Calculated properties

Crystal  Symmetry  System  Functional  Remark  Result  observed
rhombohedral SbN$_9$  #148  -  HSE06+D3  -  effective mass of electrons 1.63 m_e  -
Sr2CdO2I2  C2/m  -  r2SCAN-L  -  direction-averaged hole mass m$_h$ (harmonic mean) 1.231 m_e  -
hexagonal ScCo$_2$C  #180  -  r2SCAN  -  ΔE$_f$ -0.29 eV per atom  -
hexagonal Ta$_4$Nb$_3$  #191  at the lattice parameters of Ta$_4$V$_3$  TPSS  -  DOS within ~0.2 eV of E$_F$ 0.790 states/eV per atom  -
trigonal KAg$_3$ZnC$_6$N$_6$  #149  -  WC  -  calculated band gap 2.62 eV  -
monoclinic Ba$_2$SnTe$_3$  #15  -  LDA  -  calculated min. direct gap 1.564 eV  -
tetragonal K$_2$BaIrO$_4$  #119  -  AK13  -  largest atomic spin magnetic moment 1.746 μ_B  -
TaMoB  Cmcm  -  PET-OMat-S (machine-learned potential)  -  min. optical phonon freq. at Γ (imag. as negative) 128.6 cm-1  -
orthorhombic CrRhNi$_6$  #69  -  PBEsol  -  DOS within ~0.2 eV of E$_F$ 1.421 states/eV per atom; largest atomic spin magnetic moment 1.091 μ_B  -
tetragonal palladium(II) fluoride  -  starting from orthorhombic Pnnm  LDA (VWN)  doubtful: it includes the strain energy of another functional's geometry  ΔE relative to the rutile structure -0.020 meV atom⁻¹  -
cubic PuNi$_3$  #221  -  PBEsol  -  V/N 13.5 Å³ per atom  PuNi3 (R-3m): volume = 14.64 Å³/atom (diffraction)
monoclinic RuGe$_2$  #12  -  PET-OMat-S (machine-learned potential)  -  bulk elastic modulus 141 GPa  -
CrCoPt6  P4mm  -  PET-OMat-S (machine-learned potential)  -  single-crystal elastic constant C44 109.3 GPa; ν$_H$ 0.318; polycrystalline longitudinal elastic wave velocity v$_l$ 4.145 km/s; speed of sound (shear waves, polycrystal) 2.140 km/s; Debye characteristic temperature from elastic data 291.0 K  -
Sr2Fe4GeP3  Amm2  -  PET-OMat-S (machine-learned potential)  -  G$_{VRH}$ 52.26 GPa; Young's modulus (Voigt–Reuss–Hill average) 126.4 GPa; ν$_H$ 0.209; polycrystalline longitudinal elastic wave velocity v$_l$ 5.054 km/s; speed of sound (shear waves, polycrystal) 3.063 km/s; Debye characteristic temperature from elastic data 393.4 K  -
monoclinic NbMo$_2$S$_3$Se$_3$  #8  -  rVV10  -  ΔE$_f$ -0.85 eV per atom  -
cubic Ni$_2$CuSn  #225  biaxial ε$_∥$ = -1%, (111) plane  HSE06  -  DOS within ~0.2 eV of E$_F$ 0.363 states/eV per atom; mean magnitude of the group velocity on the Fermi surface 9.176 10⁵ m/s; elastic strain energy 2.615 meV atom⁻¹; average in-plane stress (σ$_{xx}$ + σ$_{yy}$)/2 (tensile > 0) -3.295 GPa  -
tetragonal Ag$_4$Mg$_5$Tl  #123  biaxial ε$_∥$ = +1.5%, (001) plane  vdW-DF3-opt2  -  DOS within ~0.2 eV of E$_F$ 0.295 states/eV per atom  -
orthorhombic Zr$_3$Se  #63  -  MACE-MPA-0 (machine-learned potential)  -  G$_{VRH}$ 44.26 GPa; Young's modulus (Voigt–Reuss–Hill average) 119.1 GPa; ν$_H$ 0.346; polycrystalline longitudinal elastic wave velocity v$_l$ 5.152 km/s; speed of sound (shear waves, polycrystal) 2.500 km/s; Debye characteristic temperature from elastic data 304.8 K  -
orthorhombic CaRuN$_3$  #63  -  OFR2  -  DOS within ~0.2 eV of E$_F$ 0.459 states/eV per atom  -
Zr4GaSi  I422  at 6 GPa  r2SCAN  -  relative volume change -4.501 %  -
tetragonal Sr$_2$CaRuO$_6$  #87  biaxial ε$_∥$ = -0.8%, (001) plane  HSE06  -  V/N 13.3 Å³ per atom  -
monoclinic zinc metavanadate (ZnV$_2$O$_6$)  #5  -  PBEsol  -  median optical transition energy 5.407 eV  -
Hf2Co2Cu  P4/mbm  -  HSE06  doubtful: it relaxed to a cell whose proportions differ from the given one's by over 8%  V/N 15.2 Å³ per atom  -
triclinic C$_{22}$H$_{10}$Cl$_4$N$_2$  #2  under 1 GPa  SOGGA  doubtful  direction-averaged hole mass m$_h$ (harmonic mean) 1.993 m_e  -
tetragonal cesium tetrachloromanganate(II) (Cs$_2$MnCl$_4$)  #139  -  r2SCAN  not the ground state  direction-averaged hole mass m$_h$ (harmonic mean) 0.668 m_e; G$_{VRH}$ 8.45 GPa; Young's modulus (Voigt–Reuss–Hill average) 22.34 GPa; single-crystal elastic constant C11 38.50 GPa; single-crystal elastic constant C12 12.23 GPa; single-crystal elastic constant C13 12.22 GPa  -
cubic silver tetracyanoborate (AgBC$_4$N$_4$)  #215  uniaxial [001] strain of +1.6%  HSE06  doubtful  direction-averaged hole mass m$_h$ (harmonic mean) 4.875 m_e  -
Re3Si  Fm-3m  on the lattice of Ti3Si  r2SCAN+SOC  -  DOS within ~0.2 eV of E$_F$ 0.862 states/eV per atom  -
orthorhombic WCo$_5$PtAl  #38  -  MACE-MPA-0 (machine-learned potential)  -  min. optical phonon freq. at Γ (imag. as negative) 84.10 cm-1  -
tetragonal Hf$_2$MnIr$_2$NiAl$_2$  #115  -  r2SCAN  -  V/N 14.7 Å³ per atom  -
monoclinic PtTaSe$_4$  #12  -  r2SCAN+rVV10  -  ΔE$_f$ -0.57 eV per atom  -
orthorhombic Ti$_5$Sn  #65  -  PBEsol+DMFT  -  maximum PM-phase persistent d-shell moment 0.467 μ_B; largest instantaneous d-electron local moment 1.716 μ_B; quasiparticle mass renormalisation 1.299  -
monoclinic Pb$_8$S$_5$SeTe$_2$  #10  uniaxial [001] strain of +3%  PBEsol  -  V/N 28.0 Å³ per atom  -